First-principles data

1. hexagonal BaS (P63/mmc): r²SCAN (remark: without LO-TO splitting) maximum zone-center phonon frequency (no LO-TO splitting) 234 cm-1; vs experiment: BaS (Fm-3m): highest zone-centre phonon 150 cm⁻¹ (infrared reflection TO mode)